Computed values

Formula, Space group, Case, Method, Remark, Result, lab value
aluminum antimonide (AlSb), "P3m1, #156", "Sn_Al center, 1/18 substitution", DFT-PBE, doubtful, substitution energy 0.95 eV, -
La3FeO6, "R3, #146", -, PET-OMat-S (machine-learned potential), -, bulk modulus 110 GPa, -
GaNO4, "I-4, #82", -, HSE06@PBE, -, calculated smallest direct gap 6.934 eV, -
ordered Mg0.8Cd0.2Se, "R3m, #160", -, DFT-PBE, -, lattice constant a 4.269 Å; lattice constant c 52.22 Å; density 3.654 g/cm³; mean distance to the nearest neighbour 2.602 Å; shortest distance between two atoms 2.593 Å, -
MoSeTe, "P-6m2, #187", -, HSE06@PBE, -, calculated widest gap near the Fermi level 0.954 eV; calculated gap between filled and empty levels 0.954 eV, -
Ti2CN, R-3m, "(10-10) surface, 3.5 Å film", r2SCAN+rVV10, -, density of states within about 0.2 eV of the Fermi level 0.339 states/eV per atom, -
(10-10)-oriented wurtzite cadmium selenide surface, -, slab thickness = 14.9 Å, DFT-r2SCAN, -, ionization energy 5.94 eV, "CdSe (wurtzite, P63mc): ionisation energy = 6.62 eV (photothreshold)"
(11-20)-oriented ScZnAlO4 surface, "R3m, #160", slab thickness = 4.9 Å, DFT-PBEsol, -, calculated band gap 2.44 eV, -
HfTiO4, C2, "(100) surface, 9.7 Å film", DFT-PBE, -, electron affinity 4.65 eV, -
dinickel boride (Ni2B), "I4/mcm, #140", "(101) surface plane, slab thickness = 6.4 Å", vdW-DF2, -, work function 4.81 eV, -
(111)-oriented diamond-cubic germanium surface, "Fd-3m, #227", 13.3-Å-thick slab passivated with hydrogen, DFT-PBEsol, -, ionization energy 4.40 eV, -
Sc5InN6, "C2/m, #12", -, PET-OMat-S (machine-learned potential), -, volume 11.8 Å³/atom, -
TaNbS2Se2, C2/m, "sheet, 2 layers", PBE+D3(BJ), -, calculated band gap 0.00 eV, -
NaMnAs, "P4/nmm, #129", "Mg_Mn center, 1/8 substitution", DFT-PBE, -, net spin moment of the cell 5 μB; largest spin moment on one atom 3.571 μB, -
CuPt-ordered GaP0.5As0.5, "R3m, #160", -, PBEsol+D3, -, volume 21.4 Å³/atom, -
ordered W0.5Mo0.5N, "P3m1, #156", -, DFT-PBE, -, density of states within about 0.2 eV of the Fermi level 0.607 states/eV per atom, -
B6C3SeS2, -, "Te substituting for S in a sheet, 1 in 6", DFT-HSE06, doubtful, electron affinity 3.27 eV, -
(100)-oriented GaB2N3 surface, "Imm2, #44", slab thickness = 8.2 Å, DFT (LDA), -, calculated smallest direct gap 2.369 eV, -
Hf2TiVO8, P1, "neutral O vacancy (next to 2 Hf and 1 V), 36-atom cell, from the pure elements", DFT-PBEsol, doubtful: it relaxed to a cell whose proportions differ from the given one's by over 8%, formation energy 5.56 eV, -
lanthanum zirconate pyrochlore, -, -, r2SCAN+rVV10, -, volume 14.3 Å³/atom, volume = 14.26 Å³/atom (diffraction)
TiNbCN, "R3m, #160", "Mn_Ti center, 1/7 substitution", SevenNet-0 (machine-learned potential), -, substitution energy 3.07 eV, -
Te7Se5, P1, -, PBE+D3, -, calculated band gap 0.00 eV, -
YRu2Si2, "I4/mmm, #139", "Ru_Y× center, periodic cell with 25 atoms", DFT-r2SCAN, -, density of states within about 0.4 eV of the Fermi level 0.487 states/eV per atom, -
(100)-oriented ordered Zr0.5Ti0.5Si surface, "Pmn21, #31", slab thickness = 3.7 Å, DFT-PBE, -, surface energy 1.88 J/m2, -
(010)-oriented ordered Ga0.25Al0.75N surface, "Cm, #8", slab thickness = 4.7 Å, DFT (LDA), -, ionization energy 5.67 eV, -
C14 HfAl2, -, -, DFT-PBEsol, -, formation energy -0.45 eV/atom, -
CdZn3S3O, "Amm2, #38", -, SevenNet-l3i5 (machine-learned potential), -, shear modulus (Hill average) 16.64 GPa; Young's modulus (Hill average) 45.80 GPa; highest zone-centre vibration of the computed cell 372.2 cm⁻¹; energy of mixing from CdZn3O4 and CdZn3S4 in the Amm2 structure 96.60 meV/atom, -
K4TiO4, "P-1, #2", -, DFT-PBEsol, -, volume 18.7 Å³/atom, -
(11-20)-oriented ordered PbS0.8Se0.2 surface, "R-3m, #166", slab thickness = 4.3 Å, BLYP, doubtful: it includes the strain energy of another functional's geometry, surface energy 0.07 J/m2, -
(110)-oriented chalcopyrite silver thiogallate surface, -, slab thickness = 6.0 Å, DFT (LDA), doubtful: it includes the strain energy of another functional's geometry, surface energy 0.60 J/m2, -
(100)-oriented In2GaP3 surface, "Imm2, #44", slab thickness = 8.0 Å, HSE06@PBE, -, calculated band gap 1.95 eV, -
Janus SnSSe, P3m1, "sheet, 2 layers", HSE06@PBE, doubtful, electron affinity 4.85 eV, -